GGA-PBEsol run on Ba2AsCl [R-3m] finished: D_calc = 4.556 g cm⁻³, avg. NN distance r_NN = 3.238 Å, unit cell dimension a = 4.673 Å, cell length c = 22.26 Å, average As-site bond length (6 nearest neighbors) = 3.200 Å
evGW0@r²SCAN run on NaAu2PSe4 [I222, No. 23], pressure: 1.5 GPa finished: calculated energy band gap = 2.14 eV
r²SCAN+D4 run on CaCdZn2S4 [Amm2, No. 38], uniaxially strained by +0.75% along [100] finished: calculated energy band gap = 2.19 eV
GFN1-xTB (tight binding) run on ordered AlP0.8Sb0.2 [R3m, No. 160] finished: mean atomic volume = 22.0 Å^3/atom
GGA-PBEsol run on Ga3AlNAs3 [Pmm2, No. 25] finished: mean atomic volume = 19.0 Å^3/atom
r²SCAN run on Mg3PBr3 [Pm, No. 6] (remark: doubtful) finished: m_h* (harmonic average over directions) = 0.673 mₑ
r²SCAN run on K4H2ClBr [P2/m] finished: mean atomic volume = 28.5 Å^3/atom
PBEsol on HSE06 bands+SOC run on silicon phosphide (SiP) [R3m, No. 160] finished: 300 K electron mobility averaged over x, y and z = 409.0 cm²/Vs, in-plane (basal) electron mobility at 300 K = 483.2 cm²/Vs, electron mobility μ_e in the c direction at 300 K = 260.5 cm²/Vs, electron mobility along the stress direction at 300 K = 483.2 cm²/Vs, average electron mobility perpendicular to the stress at 300 K = 371.8 cm²/Vs, orientation-averaged mobility of holes at 300 K = 307.5 cm²/Vs
rigid-ion Morse (force field) run on tetragonal rutile stannic oxide, under biaxial strain of +3% in the (100) plane finished: mean atomic volume = 12.3 Å^3/atom [experimental value: unstrained SnO2 (P42/mnm): volume = 11.92 Å³/atom (diffraction)]
GGA-PBEsol run on Ba2CoAuN [P4/mmm, No. 123], pressure: 3 GPa finished: mean atomic volume = 21.6 Å^3/atom
HSE06+D3 run on Be2F3I [Cm, No. 8] finished: mean atomic volume = 20.1 Å^3/atom
r²SCAN0+SOC run on BaSbBiO6 [P312, No. 149] finished: mean atomic volume = 16.3 Å^3/atom
OFR2 run on SrTiSb [I4/mmm, No. 139] finished: N(E) within ~0.2 eV of E_F = 1.019 states/eV per atom
LDA run on bismuthinite (bismuth trisulfide) [Pnma, No. 62], uniaxially strained by -1.6% along [001] finished: mean atomic volume = 23.8 Å^3/atom [experimental value: unstrained Bi2S3 (Pnma): volume = 25.35 Å³/atom (diffraction)]
GAM run on MgSc2GeO6 [P-3m1, No. 164], under biaxial strain of +0.8% in the (0001) plane finished: E_strain = 1.021 meV/atom, mean in-plane stress σ_∥ (positive = tensile) = 1.734 GPa
GGA-PBEsol run on RbK2LaBr6 [R3, No. 146], under biaxial strain of +0.5% in the (0001) plane finished: mean atomic volume = 40.7 Å^3/atom